DFT results

Formula  Symmetry  Case  Theory  Remark  Result  experimental value
AgIrZn$_{2}$  I$\bar{4}$m2  -  PET-OMat-S (machine-learned potential)  -  average volume per atom 15.1 Å3/atom  -
BaTiO$_{3}$  P2$_{1}$/m  -  GGA-PBEsol  -  average volume per atom 17.5 Å3/atom  BaTiO3 (R3m): volume 12.84 Å³/atom (diffraction)
MgBe2As2  P-3m1  -  GGA-PBEsol  -  stiffness matrix element C33 158.0 GPa; stiffness matrix element C44 30.09 GPa; ν$_{VRH}$ 0.254; longitudinal wave velocity of the polycrystalline aggregate 5.956 km s⁻¹; aggregate shear-wave velocity V$_{S}$ 3.421 km s⁻¹; Debye temperature Θ$_{D}$ from the average sound velocity 451.4 K  -
CaLa2InN  P4/mmm  on the lattice of SrLa2InN  GGA-PBEsol  -  basal-plane ρ$_{e}$-ph at 300 K 90.94 micro-ohm cm; e-ph resistivity at 300 K (I ∥ c) 90.44 micro-ohm cm; electron-phonon coupling constant λ 0.427; conduction-electron mean free path at 300 K 3.764 nm  -
NiAl$_{3}$  C2/m  under uniaxial strain of +2% in the [100] direction  HSE06 hybrid DFT  doubtful: it relaxed to a cell whose proportions differ from the given one's by over 8%; without LO-TO splitting  highest Γ-point phonon frequency 397 cm-1  -
LiOsF$_{6}$  R$\bar{3}$  -  DD-PBE0  -  computed energy gap 6.65 eV  -
TiTaZn2  P4/mmm  -  r2SCAN meta-GGA  -  enthalpy of formation -0.15 eV per atom  -
NiMgZn$_{5}$  P4/mmm  -  r2SCAN meta-GGA  -  density of states within about 0.2 eV of the Fermi energy 0.345 states/eV per atom  -
Fe$_{8}$Co$_{2}$SnSi  I4/mmm  -  GGA-PBEsol  -  aggregate shear-wave velocity V$_{S}$ 3.223 km s⁻¹; Debye temperature Θ$_{D}$ from the average sound velocity 476.0 K  -
LaNiPdAs2  I-4m2  -  HSE06 hybrid DFT  -  computed energy gap 0.00 eV  -
Hf$_{2}$ZrC  C2/m  -  DFT-LDA  -  computed energy gap 0.00 eV  -
ordered Mg$_{0.5}$Zn$_{0.5}$O  P$\bar{4}$m2  under uniaxial strain of +1% in the [001] direction  r2SCAN meta-GGA  -  lattice parameter along the a axis 3.226 Å; cell length c 4.547 Å; theoretical density 4.270 g/cc; ⟨d$_{NN}$⟩ 1.968 Å; shortest bond length from Mg to its first coordination sphere 1.962 Å; longest Mg bond length in the first coordination shell 1.962 Å  -
SrHfO$_{3}$  Cmcm  (001) in-plane biaxial strain of +1%  HSE06 hybrid DFT  -  computed energy gap 5.64 eV  unstrained SrHfO3 (cubic perovskite, Pm-3m): band gap 6.1 eV
MoGeO$_{2}$  R$\bar{3}$m  under uniaxial strain of -1% in the [11$\bar{2}$0] direction  HSE06 hybrid DFT  -  Fermi-surface average of v$_{F}$ 7.430 10⁵ m/s; strain energy 1.246 meV/atom; σ$_{uniaxial}$ (tensile > 0) -3.107 GPa  -
AgGaSe$_{2}$  P$\bar{4}$m2  -  GGA-PBEsol  -  isotropic shear modulus μ (Hill approximation) 18.14 GPa; Hill-averaged Young's modulus 49.45 GPa; stiffness matrix element C11 88.34 GPa; stiffness matrix element C12 34.19 GPa; stiffness matrix element C13 53.46 GPa; stiffness matrix element C33 85.69 GPa  -
PbWF$_{6}$  Fm$\bar{3}$m  keeping the CaWF$_{6}$ lattice  GGA-PBEsol  doubtful: the average over energy may be far from the value at the Fermi level itself, and can even change the other way  density of states within about 0.2 eV of the Fermi energy 1.873 states/eV per atom  -